Computed values

r²SCAN gives monoclinic Cu2H2NaO10Se2 (space group C2/m) a volume of 11.4 Å³/atom.
r2SCAN+rVV10 predicts that triclinic Br10IrLa6 (space group P-1) has a volume of 35.3 Å³/atom.
r2SCAN+rVV10 gives hcp Tm (space group P63/mmc) a volume of 30.0 Å³/atom. In experiments on Tm (P63/mmc), the volume is 30.10 Å³/atom (diffraction).
r²SCAN gives Ca5Ge2P (space group I4/mcm) a volume of 26.0 Å³/atom.
r2SCAN+rVV10 gives K8I3Cl4 (space group C2/m) a volume of 39.0 Å³/atom.
r2SCAN+rVV10 predicts that TcSCl3 (space group P-1) has a volume of 24.9 Å³/atom.
r²SCAN gives trigonal Cu2GaO4Ru (space group P-3m1) a volume of 11.2 Å³/atom.
HSE06 gives Er (space group P63/mmc) a volume of 31.9 Å³/atom. In the lab, Er (P63/mmc) shows a volume of 30.64 Å³/atom (diffraction).
r2SCAN+rVV10 predicts that monoclinic Br17Cs2La10Os2 (space group C2/m) has a volume of 36.5 Å³/atom.
r²SCAN predicts that Na2CdPaS4 (space group P2/m) has a volume of 22.7 Å³/atom.
r²SCAN gives tetragonal OPd2Y4 (space group I4/mmm) a volume of 22.1 Å³/atom.
r²SCAN predicts that orthorhombic CoSiV (space group Pnma) has a volume of 11.9 Å³/atom. As measured, it has a volume of 12.23 Å³/atom (293 K, diffraction).
r2SCAN+U+rVV10 gives triclinic CNiO5 (space group P1) a volume of 11.2 Å³/atom.
r²SCAN predicts that tetragonal BiF6Na2 (space group P4_2/mnm) has a volume of 15.4 Å³/atom.
r2SCAN+rVV10 predicts that monoclinic I3Nb (space group C2/c) has a volume of 36.4 Å³/atom.
r2SCAN+U+rVV10 gives monoclinic I4NiPd (space group C2/m) a volume of 31.6 Å³/atom.
r2SCAN+rVV10 gives orthorhombic AgBa2P3 (space group Fmmm) a volume of 26.3 Å³/atom.
r2SCAN+rVV10 predicts that hexagonal Cs6Te4Tl (space group P6_3mc) has a volume of 48.7 Å³/atom.
r²SCAN gives tetragonal AgBa4Ca (space group P4/mmm) a volume of 50.9 Å³/atom.
r2SCAN+U predicts that tetragonal CaLa7Mn8O24 (space group P4/mmm) has a volume of 11.8 Å³/atom.
r2SCAN+rVV10 gives monoclinic BiCl6Na2 (space group C2/m) a volume of 26.6 Å³/atom.
MS2 predicts that ZrIrSn (space group P-62c) has a volume of 18.9 Å³/atom. Measurements on ZrIrSn (P-62m) find a volume of 18.88 Å³/atom (diffraction).
r²SCAN gives monoclinic Ca6F3N2O (space group C2/m) a volume of 15.7 Å³/atom.
r2SCAN+rVV10 predicts that cubic CLa6Sb2 (space group Fm-3m) has a volume of 28.7 Å³/atom.
r²SCAN predicts that trigonal BiF6Fr2 (space group P-3m1) has a volume of 21.6 Å³/atom.
r²SCAN gives BaRhZn (space group P4/nmm) a volume of 29.3 Å³/atom.
r2SCAN+rVV10 predicts that Y7BBr12 (space group R-3) has a volume of 28.6 Å³/atom.
r2SCAN+rVV10 predicts that Cs6I2Br3 (space group C2/m) has a volume of 55.7 Å³/atom.
PBE gives cubic Cd2O7Re2 (space group Fd-3m) a volume of 12.6 Å³/atom. In experiments on it, the volume is 12.13 Å³/atom (diffraction).
r2SCAN+rVV10 gives monoclinic Ba6Cl2P3 (space group C2/m) a volume of 38.1 Å³/atom.
r2SCAN+rVV10 predicts that CsUS2 (space group R-3m) has a volume of 29.9 Å³/atom.
r²SCAN gives Rb3K2UO6 (space group C2/m) a volume of 19.5 Å³/atom.